When LaN (Fm-3m) is measured, the volume is 18.30 Å³/atom (diffraction). According to revPBE+D3, rock-salt LaN (Fm-3m) has a cell volume per atom of 18.2 Å^3/atom.
As measured, ErPt3 (Pm-3m) has a volume of 16.63 Å³/atom (diffraction). At the PBE0 level, L12 ErPt3 shows a cell volume per atom of 16.7 Å^3/atom.
As measured, CaMgSiO4 (Pnma) has a volume of 12.24 Å³/atom (diffraction). According to PBEsol, at 300 K with vibrations, on the crystal relaxed again in that, monticellite (CaMgSiO4) (Pnma) has a cell volume per atom of 12.3 Å^3/atom.
In the lab, CsDyCdSe3 (Cmcm) shows a volume of 31.00 Å³/atom (153 K, diffraction). At the vdW-DF2 level, CsDyCdSe3 (cesium dysprosium cadmium selenide) (Cmcm) shows a cell volume per atom of 34.5 Å^3/atom.
At the rev-vdW-DF2 level, 1T-HfTe2 shows a cell volume per atom of 29.9 Å^3/atom.
When VPt3 (I4/mmm) is measured, the volume is 14.58 Å³/atom (diffraction). At the vdW-DF2 level, D022 VPt3 shows a cell volume per atom of 16.4 Å^3/atom.
When Ca4Al6WO16 (I-43m) is measured, the volume is 14.85 Å³/atom (diffraction). According to r2SCAN+D3, Ca4Al6WO16 (I-43m) (remark: D3 may have made this false) has a cell volume per atom of 15.1 Å^3/atom.
Measurements on PdH (Fm-3m) find a volume of 8.52 Å³/atom (diffraction). At the BLYP level, rock-salt PdH shows a cell volume per atom of 9.4 Å^3/atom.
In the lab, NiS2 (Pa-3) shows a volume of 15.33 Å³/atom (diffraction). According to HSE06, pyrite-type NiS2 has a cell volume per atom of 15.8 Å^3/atom.
Measurements on Hf2Au (I4/mmm) find a volume of 20.19 Å³/atom (diffraction). At the vdW-DF-cx level, Hf2Au intermetallic (I4/mmm) shows a cell volume per atom of 19.8 Å^3/atom.
As measured, FePS3 (C2/m) has a volume of 19.73 Å³/atom (diffraction). At the revTPSS level, FePS3 (C2/m) (remark: it relaxed far from the starting structure) shows a cell volume per atom of 24.4 Å^3/atom.
As measured, Bi2Te3 (R-3m) has a volume of 33.95 Å³/atom (diffraction). At the PBE+D3 level, rhombohedral Bi2Te3 (R-3m) shows a cell volume per atom of 33.7 Å^3/atom.